First-principles data

We ran rev-vdW-DF2 on HfNb3S8 in C2/m, No. 12 (remark: doubtful: it includes the strain energy of another functional's geometry) and found that its ΔE relative to the P-3m1 configuration is 0.454 meV/atom.
We ran GGA-PBE on MnP-type NiSi (under uniaxial strain of -1% in the [001] direction) and found that its volume is 12.2 Å³/atom. When unstrained NiSi (Pnma) is measured, the volume is 12.15 Å³/atom (diffraction).
When RbKAs2F12 in P-1, No. 2 (+1.6% (001) biaxial strain) is calculated with GGA-PBEsol, the strain energy per atom is 0.643 meV/atom and the ⟨σ_∥⟩ (tension positive) is 0.396 GPa.
When a nanosheet of ZrPtSe2Te2 is calculated with GGA-PBEsol, the formation enthalpy is -0.70 eV per atom.
We ran DFT-LDA on AlAgTe2 in P-42_1m, No. 113 and found that its formation enthalpy is -0.16 eV per atom.
When PtPdSi in Pm, No. 6 (+2.25% equibiaxial strain in (001), other strain components zero) is calculated with GGA-PBEsol, the avg. NN distance r_NN is 2.457 Å, the smallest first-neighbour distance of platinum is 2.389 Å and the longest Pt bond length in the first coordination shell is 2.975 Å.
When PrLaAl2Si2 in Imm2 is calculated with PET-OMat-S (machine-learned potential), the formation enthalpy is -0.66 eV per atom.
When Al3B3N5P in P3m1 is calculated with rev-vdW-DF2 (remark: doubtful: the cell's symmetry or starting geometry may have kept it from a lower structure), the formation enthalpy is -0.43 eV per atom.
We ran r²SCAN on orthorhombic OsB2 (pressurized to 12 GPa) and found that its volume is 8.9 Å³/atom. Measurements on OsB2 (Pmmn) at ambient pressure find a volume of 9.18 Å³/atom (diffraction).
When SnSi3CGe3 in Amm2, No. 38 (under uniaxial strain of +2% in the [010] direction) is calculated with GGA-PBEsol, the a is 3.627 Å, the lattice constant b is 8.382 Å, the lattice constant c is 9.694 Å, the theoretical density is 4.878 g/cc, the avg. NN distance r_NN is 2.234 Å and the smallest first-neighbour distance of germanium is 2.391 Å.
We ran GGA-PBEsol on ScBiAl2O6 in P-3m1, No. 164 and found that its electron effective mass is 0.43 m_e.
When NiZrF6 in Fm-3m, No. 225 is calculated with PET-OMat-S (machine-learned potential), the volume is 16.5 Å³/atom.
When MgCr2O4 in Fd-3m is calculated with CHGNet 0.3.0 (machine-learned potential) (remark: not the ground state), the speed of sound (longitudinal, polycrystalline) is 6.655 km/s, the polycrystalline transverse sound velocity is 3.290 km/s and the θ_D from the mean sound velocity is 495.6 K.
We ran GFN1-xTB (tight binding) on SnSi3C4 in Pmm2 (remark: without LO-TO splitting) and found that its highest Γ-point phonon frequency is 850 cm^-1.
We ran MACE-MPA-0 (machine-learned potential) on CaNbAsO6 in P312, No. 149 and found that its stiffness matrix element C44 is 35.02 GPa, its Poisson's ratio (Voigt–Reuss–Hill average) is 0.302, its speed of sound (longitudinal, polycrystalline) is 6.182 km/s, its polycrystalline transverse sound velocity is 3.292 km/s and its θ_D from the mean sound velocity is 465.8 K.
When Cu2Ga3Al3 in P-4m2, No. 115 (pressurized to 20 GPa) is calculated with GGA-PBEsol, the a is 3.714 Å, the lattice constant c is 7.515 Å, the theoretical density is 6.683 g/cc, the avg. NN distance r_NN is 2.626 Å, the smallest first-neighbour distance of aluminum is 2.626 Å and the longest Al bond length in the first coordination shell is 2.644 Å.
We ran MACE-MPA-0 (machine-learned potential) on Pb2HfNbO6 in P4/mmm and found that its volume is 14.2 Å³/atom.
We ran GGA-PBE on ScAlP2 in P3m1, No. 156 (pressurized to 1 GPa) (remark: without LO-TO splitting) and found that its highest Γ-point phonon frequency is 387 cm^-1.
We ran DFT-LDA on Hf3SnO8 in Pmm2, No. 25 and found that its theoretical density is 10.09 g/cc, its avg. NN distance r_NN is 2.030 Å, its a is 3.514 Å, its lattice constant b is 7.109 Å, its lattice constant c is 5.153 Å and its mean Sn-site bond distance (CN = 4) is 2.032 Å.
When ZnGeSi2N4 in I-4, No. 82 is calculated with vdW-DF, the formation enthalpy is -0.53 eV per atom.
We ran DFT-LDA on a nanosheet of PdTaNbS6 and found that its work function Φ is 5.77 eV.
We ran GGA-PBE on a nanosheet of Ti3SSe5 (fixed Mo3SSe5 cell) and found that its ionization energy is 5.56 eV.
We ran GGA-PBEsol on Sr3Si2Sb4 in C2/c, No. 15 and found that its polycrystalline transverse sound velocity is 2.164 km/s and its θ_D from the mean sound velocity is 226.2 K.
We ran r2SCAN+rVV10 on a nanosheet of VSeTe (uniaxial strain of +3% parallel to the shortest primitive vector, no Poisson relaxation) and found that its ionization energy is 5.67 eV.
When ZrTiO4 in P2_1/m, No. 11 is calculated with r²SCAN (remark: doubtful: it includes the strain energy of another functional's geometry), the formation enthalpy is -3.50 eV per atom. Experiment gives ZrTiO4 (orthorhombic alpha-PbO2 type, disordered, Pbcn) a formation enthalpy of -2015 kJ/mol (powder, 298 K, oxide-melt solution calorimetry with tabulated oxide enthalpies).
We ran rSCAN on TiNbO4 in Cmmm and found that its N(E) within ~0.2 eV of E_F is 0.575 states/eV per atom.
When V3CoAg3O8 in P-1, No. 2 is calculated with PBE+U, the formation enthalpy is -1.70 eV per atom.
When Al8P3As5 in Pm, No. 6 (uniaxial ε_[001] = -3.6%, ε_⊥ = 0) is calculated with GGA-PBEsol, the lowest zone-center optical phonon frequency (negative if imaginary) is 57.20 cm^-1.
We ran GGA-PBEsol on hexagonal FeTe in P63/mmc (+1% uniaxial strain along [0001], other dimensions held) and found that its avg. NN distance r_NN is 2.574 Å, its smallest first-neighbour distance of tellurium is 2.634 Å and its longest Te bond length in the first coordination shell is 2.634 Å.
When Ti3Ta2Nb3C4 in P3m1, No. 156 is calculated with r²SCAN, the N(E) within ~0.4 eV of E_F is 0.643 states/eV per atom.
We ran GGA-PBE on ZnTiIr2 in Fm-3m, No. 225 and found that its a is 6.127 Å, its theoretical density is 14.37 g/cc, its avg. NN distance r_NN is 2.653 Å, its smallest first-neighbour distance of titanium is 2.653 Å and its longest Ti bond length in the first coordination shell is 2.653 Å.
When TiWAg2S4 in P3m1, No. 156 (pressurized to 1 GPa) is calculated with GGA-PBE, the a is 3.241 Å, the lattice constant c is 15.74 Å, the theoretical density is 6.676 g/cc and the avg. NN distance r_NN is 2.444 Å.